First-principles data

Crystal; Symmetry; Functional; Average volume per atom [Å^3/atom]; observed
Y2Au6Cd; Fmmm; DFT-r2SCAN; 20.2; -
CaGe(BF4)Cl3; No. 148; r2SCAN+rVV10; 20.6; -
Ti2NiAl4Si; No. 47; DFT-PBEsol; 14.2; -
CrUTiO6; No. 149; DFT-r2SCAN; 11.5; -
Mg8Cu2AgIn3; No. 123; DFT-r2SCAN; 19.8; -
BiAuO2; No. 15; DFT-r2SCAN; 19.3; -
HfTa2N; Immm; rev-vdW-DF2; 15.4; -
CoNi3Ge3Sb9; No. 148; DFT-r2SCAN; 22.1; -
Ca7MgPd; No. 216; DFT-r2SCAN; 37.8; -
NH4K6Na4Be6In4AlF30; No. 160; r2SCAN+rVV10; 12.9; -
Fe2Sb2O(CO2)2F14; No. 1; r2SCAN+U+rVV10; 14.1; -
Al6As4O15; No. 2; DFT-r2SCAN; 12.9; -
Mg5Ag2P4; No. 121; DFT-r2SCAN; 20.3; -
LaCuGe3; I4mm; DFT-r2SCAN; 19.7; -
ScSbS3; Pnma; r2SCAN+D4; 23.1; -
Li2Nb5Pd; No. 65; DFT-r2SCAN; 17.1; -
Rb2ZnAlAs2Br; No. 156; DFT-r2SCAN; 28.8; -
MgInSb; No. 129; r2SCAN+rVV10; 26.9; -
Zn2SbI; No. 122; DFT-r2SCAN; 31.0; -
NiPtO3; No. 12; r2SCAN+U; 11.2; -
CaBi; Fm-3m; rev-vdW-DF2; 33.9; -
Bi3AsTe3; No. 11; r2SCAN+rVV10; 33.4; -
KNaAu4; F-43m; BEEF-vdW; 23.1; -
ScSnP2; No. 166; DFT-r2SCAN; 20.4; -
MgNb2Ni3Sb4; No. 122; DFT-r2SCAN; 18.0; -
RuZn5; I4/m; DFT-PBEsol; 14.4; -
tetragonal thallium indium ditelluride; No. 140; r2SCAN+rVV10; 32.8; volume = 32.28 Å³/atom (diffraction)
InAsS4; No. 82; r2SCAN+rVV10; 25.3; -
Ba9Cd4Sb8Te; No. 55; r2SCAN+rVV10; 37.3; -
CsTi4Ge2Si2Te4; C222; DFT-r2SCAN; 25.4; -
Li2CuVS4; No. 111; DFT-HSE06; 24.0; -
Ni3GeO8; No. 166; DFT-r2SCAN; 10.2; -